Computed values

cubic intermetallic PbBi (Pm-3m, cubic) by PBE -> volume 32.0 Å³/atom
cubic barium yttrium niobium oxide (Ba2YNbO6) (Fm-3m, cubic), biaxially strained by +1.5% in the (110) plane, cell otherwise fixed by PBE (remark: without LO-TO splitting) -> highest zone-center phonon frequency 744 cm-1; vs lab value: unstrained Ba2YNbO6 (Fm-3m): highest zone-centre phonon 806 cm⁻¹ (powder, Raman)
trigonal intermetallic TiMoAl2 (P3m1, trigonal) by PET-MAD-S 1.6 (machine-learned potential) -> lowest optical phonon at the zone centre (negative if imaginary) -112.7 cm⁻¹
L12 Ni3Fe (Pm-3m), +3% biaxial strain in the (001) plane, other dimensions held by LAK -> net magnetic moment 1.43 μB/atom; vs lab value: unstrained Ni3Fe (Cu3Au type, Pm-3m): saturation moment per atom 1.2 μB (ordered, approximate)
Zr2AlC MAX phase (P63/mmc), +1% uniaxial strain along [0001], other dimensions held by WC -> calculated band gap 0.00 eV
gamma-InSe (R3m) by PBE+D3(BJ) -> lattice constant a 4.038 Å, lattice constant c 24.92 Å, density 5.487 g/cm³, mean distance to the nearest neighbour 2.662 Å, shortest distance from Se to its first shell of neighbours 2.662 Å, longest distance from Se to its first shell of neighbours 2.662 Å; vs lab value: a = 4, c = 24.946 Å (γ-3R, single crystal), density 5.59 g/cm³ (rhombohedral)
Mo6SnS8 (R-3) by PBEsol -> volume 17.9 Å³/atom; vs lab value: volume 18.43 Å³/atom (diffraction)
orthorhombic tantalum niobium tungsten selenide (TaNbW2Se8) (Pmm2, orthorhombic), (010)-plane biaxial strain: -1.2% by r²SCAN+D3(BJ) -> density of states within about 0.4 eV of the Fermi level 0.337 states/eV per atom, energy relative to the unstrained cell 4.602 meV/atom, mean in-plane stress, positive in tension -2.819 GPa